{"compound": "trigonal W2Ta", "space_group": "P-3m1, #164", "method": "DFT (PBEsol)", "phonon-limited resistivity at 300 K [μΩ cm]": 3.9}
{"compound": "trigonal In2GaN3", "space_group": "P-3m1, #164", "method": "DFT (PBEsol)", "remark": "without LO-TO splitting", "highest zone-center phonon [cm⁻¹]": 558}
{"compound": "rock-salt RbF", "space_group": "Fm-3m", "method": "PET-OMAD-S (machine-learned potential)", "volume [Å³ per atom]": 22.1, "experiment": "volume = 22.43 Å³/atom (diffraction)"}
{"compound": "tetragonal Ti2VCN2", "space_group": "I4mm, #107", "system": "on the lattice of Ti2HfCN2", "method": "DFT (PBEsol)", "density of states within about 0.2 eV of the Fermi level [states/eV per atom]": 0.510, "Drude plasma energy (mean over directions) [eV]": 4.944, "Drude plasma energy (in the basal plane) [eV]": 5.771, "Drude plasma energy (along c) [eV]": 2.596, "resistivity times mean free path, ρλ (mean over directions) [10⁻¹⁶ Ω m²]": 9.021, "resistivity times mean free path, ρλ (in the basal plane) [10⁻¹⁶ Ω m²]": 6.796}
{"compound": "Ir2B", "space_group": "Fm-3m", "method": "DFT (r2SCAN)", "volume [Å³ per atom]": 12.4}
{"compound": "cubic Li3Bi", "space_group": "Fm-3m, #225", "method": "DFT (LDA)", "volume [Å³ per atom]": 17.5}
{"compound": "spinel Mg2SiO4", "system": "at 7.5 GPa", "method": "DFT (PBEsol)", "remark": "without LO-TO splitting", "highest zone-center phonon [cm⁻¹]": 845, "experiment": "Mg2SiO4 (Fd-3m) at ambient pressure: highest zone-centre phonon = 834 cm⁻¹ (Raman)"}
{"compound": "orthorhombic TiTaCu2", "space_group": "Pmmm, #47", "system": "on the lattice of TiTaAl2", "method": "DFT (PBEsol)", "mean distance to the nearest neighbour [Å]": 2.784, "mean distance from the Cu site to its 12 nearest neighbours [Å]": 2.831}